{"formula": "Th3Si2", "sg": "P4/mbm", "xc": "PBEsol", "lattice parameter a [Å]": 7.759, "cell length c [Å]": 4.115, "measured": "a = 7.835, c = 4.154 Å (tetragonal)"}
{"formula": "spinel MnCr2S4", "sg": "Fd-3m", "xc": "rVV10", "V/N [Å³ per atom]": 18.3, "measured": "volume 18.45 Å³/atom (diffraction)"}
{"formula": "CdI2-type vanadium dichloride", "sg": "P-3m1", "xc": "PBEsol", "ΔHf [eV/atom]": -1.22, "measured": "formation enthalpy -452 kJ/mol, or -1.56 eV/atom (298 K)"}
{"formula": "dirhenium heptoxide", "sg": "P212121", "xc": "r2SCANh", "V/N [Å³ per atom]": 14.7, "measured": "volume 14.38 Å³/atom (diffraction)"}
{"formula": "ammonium chloride", "sg": "P-43m", "xc": "r²SCAN", "ΔHf [eV/atom]": -0.66, "measured": "NH4Cl (sal ammoniac, Pm-3m): formation enthalpy -75.15 kcal/mol"}
{"formula": "marcasite-type ruthenium diphosphide", "sg": "Pnnm", "xc": "B3LYP", "computed energy band gap [eV]": 1.44, "measured": "optical gap 1.0 eV (298 K, approximate, sintered sample, diffuse reflectance)"}
{"formula": "zinc-blende boron monophosphide", "xc": "HSE06", "bulk modulus B0 [GPa]": 174, "measured": "bulk modulus 173 GPa"}
{"formula": "mercury chromium selenide", "sg": "Fd-3m", "xc": "revPBE+D3", "remark": "D3 may have made this false", "Cr spin magnetic moment ms [Bohr magnetons]": 2.79, "measured": "ordered moment 3 μB (for Cr, 2 K, saturation magnetization per Cr ion)"}
{"formula": "CuCrO2", "sg": "R-3m", "xc": "rVV10", "G (polycrystalline average) [GPa]": 52.4, "Young's modulus (isotropic average) [GPa]": 141, "orientation-averaged Poisson's ratio": 0.346, "elastic stiffness c11 [GPa]": 198, "elastic stiffness c12 [GPa]": 74.4, "elastic stiffness c13 [GPa]": 135, "measured": "C11 242 GPa (experimental value quoted from Aktas et al.)"}
{"formula": "Ba2CuTeO6", "sg": "C2/m", "xc": "vdW-DF2", "remark": "it relaxed far from the starting structure; without LO-TO splitting", "highest phonon wavenumber at q = 0 (without LO–TO splitting) [cm^-1]": 588}
{"formula": "defect chalcopyrite HgIn2Te4", "sg": "I-4", "xc": "HSE06", "computed energy band gap [eV]": 1.31, "measured": "band gap 0.86 eV (defect chalcopyrite, 298 K, structure assignment uncertain)"}
{"formula": "Ti2CS", "sg": "P63/mmc", "xc": "vdW-DF2", "lattice parameter a [Å]": 3.282, "cell length c [Å]": 11.465, "measured": "a = 3.209, c = 11.21 Å (Ti4C2S2 type, 298 K)"}
{"formula": "Sr2InNbO6", "sg": "P21/c", "xc": "revPBE", "V/N [Å³ per atom]": 14.1, "measured": "volume 13.36 Å³/atom (diffraction)"}
{"formula": "Ba3P3O10Cl", "sg": "Pca21", "xc": "vdW-DF3-opt2", "ΔHf [eV/atom]": -2.86}
{"formula": "cubic lanthanum(III) oxide", "sg": "Ia-3", "xc": "HSEsol", "computed energy band gap [eV]": 4.84, "measured": "La2O3 (C-form, Ia-3): optical gap 5.6 eV (film, onset of strong absorption, UV absorption edge)"}
{"formula": "monoclinic copper(II) oxide", "xc": "vdW-DF-cx", "Cu spin magnetic moment ms [Bohr magnetons]": 0.00, "measured": "ordered moment 0.68 μB (monoclinic tenorite, AF1 collinear AFM phase, for Cu, neutron diffraction)"}
{"formula": "copper iron diselenide", "sg": "P-42m", "xc": "LDA", "ΔHf [eV/atom]": -0.20}
{"formula": "mercury(II) sulfate", "sg": "Pmn21", "xc": "revPBE", "remark": "it relaxed far from the starting structure", "computed minimum direct energy gap [eV]": 1.99}
{"formula": "strontium hafnium oxide", "sg": "Pnma", "xc": "PBEsol", "ΔHf [eV/atom]": -3.42, "measured": "formation enthalpy -1784 kJ/mol (298 K, Kubaschewski's thermochemical tables)"}
{"formula": "LaPdBi", "sg": "F-43m", "xc": "MS2", "V/N [Å³ per atom]": 26.9}
{"formula": "CsTbCdSe3", "sg": "Cmcm", "case": "using the r2SCAN-rVV10 relaxed structure", "xc": "DD-RSH-CAM", "remark": "4f levels left out", "computed minimum direct energy gap [eV]": 3.78, "measured": "band gap 2.67 eV (single crystal, (010) face)"}
{"formula": "Ag2PdO2", "sg": "Immm", "xc": "PBE", "V/N [Å³ per atom]": 14.3, "measured": "volume 13.56 Å³/atom (diffraction)"}
{"formula": "MnNb2O6", "sg": "Pbcn", "xc": "r2SCAN+D4", "lattice parameter a [Å]": 14.365, "cell length b [Å]": 5.747, "cell length c [Å]": 5.059, "measured": "a = 14.424, b = 5.761, c = 5.084 Å (diffraction, on the paper's own axes)"}
{"formula": "Bi3O4Cl", "sg": "C2/c", "xc": "optB88-vdW", "V/N [Å³ per atom]": 19.0, "measured": "volume 18.66 Å³/atom (293 K, diffraction)"}
{"formula": "FeSi-type PdGa", "xc": "revPBE+D3", "lattice parameter a [Å]": 4.864, "measured": "a = 4.88 Å (FeSi type (B20))"}
{"formula": "rock-salt strontium monoselenide", "xc": "B3LYP", "lattice parameter a [Å]": 6.350, "measured": "a = 6.243 Å (NaCl type, 298 K)"}
{"formula": "antifluorite Li2Se", "sg": "Fm-3m", "xc": "optB86b-vdW", "ΔHf [eV/atom]": -1.30, "measured": "formation enthalpy -434.1 kJ/mol, or -1.4997 eV/atom (298.15 K)"}
{"formula": "La2O2Te", "sg": "I4/mmm", "xc": "optB86b-vdW", "ΔHf [eV/atom]": -3.15}
{"formula": "fluorite-type lanthanum dihydride", "xc": "r2SCANh", "ΔHf [eV/atom]": -0.77, "measured": "formation enthalpy -208 kJ/mol, or -0.719 eV/atom (298 K)"}
{"formula": "titanic chloride", "sg": "P21/c", "xc": "BLYP", "remark": "it relaxed far from the starting structure", "V/N [Å³ per atom]": 176.2, "measured": "volume 29.62 Å³/atom (150 K, diffraction)"}
{"formula": "η-AuSn4", "sg": "Ccce", "xc": "SCAN", "V/N [Å³ per atom]": 25.1, "measured": "AuSn4 (Aea2): volume 24.84 Å³/atom (diffraction)"}
{"formula": "hP12-tungsten diboride", "xc": "PBE0", "V/N [Å³ per atom]": 9.1, "measured": "volume 8.91 Å³/atom (diffraction)"}